r2SCAN run on tetragonal TaW5Mo4 [P4/mmm, No. 123], neutral Mo on the W site (MoW) (site 3 of 3), periodic cell with 40 atoms finished: average outward displacement of the defect's nearest neighbors = -0.001 Å, maximum host-atom displacement = 0.003 Å
LAK run on LaSbP2 [Cm], (010) surface, 7.9 Å film finished: ionization potential (IP) = 4.63 eV
PET-OMAD-S+D3(BJ) (machine-learned potential) run on Cs3HSe2O8 phase III, K atom occupying a Cs lattice site (KCs) (9-fold site), site fraction 1/6 finished: substitution energy = 0.29 eV
HSE06+D3(BJ) run on rhombohedral titanium ditelluride [R-3m, No. 166], sheet, 4 layers thick finished: workfunction = 4.79 eV [experiment: TiTe2 (1T-CdI2 type, P-3m1): work function = 5.5 eV ((001) face, very-low-energy electron diffraction)]
vdW-DF2 run on cubic Cu2In [Fd-3m, No. 227], neutral B in an interstitial position (B_i), periodic cell with 24 atoms finished: DOS near E_F (about ±0.4 eV) = 0.228 states/eV per atom
TASK run on trigonal NaAgMnTe2 [P3m1, No. 156], As atom occupying a Te lattice site (AsTe) (next to 1 Ag and 3 Mn), site fraction 1/12 (remark: not the ground state; doubtful: the moment doesn't fit the electron count, so bands are partly filled on this k-mesh) finished: total spin moment per cell = 29.33 Bohr magnetons, largest local magnetic moment (spin contribution) = 4.527 Bohr magnetons
LDA run on monoclinic BaCaSnSb2 [C2, No. 5] finished: DOS near E_F (about ±0.4 eV) = 0.421 states/eV per atom
r²SCAN+D3(BJ)-ATM run on monoclinic Cd5ZnS3Se3 [Pm, No. 6], neutral Cd interstitial (Cd_i), 24-atom supercell, elemental reference states finished: E_f = 2.75 eV
SCAN+rVV10 run on Tl2VCl3F3 [Fmm2] (remark: doubtful: it includes the strain energy of another functional's geometry) finished: enthalpy of formation = -2.03 eV/atom
PBEsol run on (010)-oriented orthorhombic Y2ScAu surface [Imm2, No. 44], 12.7-Å-thick slab finished: surface formation energy = 1.07 J/m2
HSE06 run on Sc4Ni2ZnGa [R-3m], Li substituting for Ni, 1 in 8 finished: DOS near E_F (about ±0.4 eV) = 0.471 states/eV per atom
r²SCAN+SOC run on (100)-oriented tetragonal LaZnSi surface [I-4m2, No. 119], 8.5-Å-thick slab finished: DOS near E_F (about ±0.2 eV) = 0.604 states/eV per atom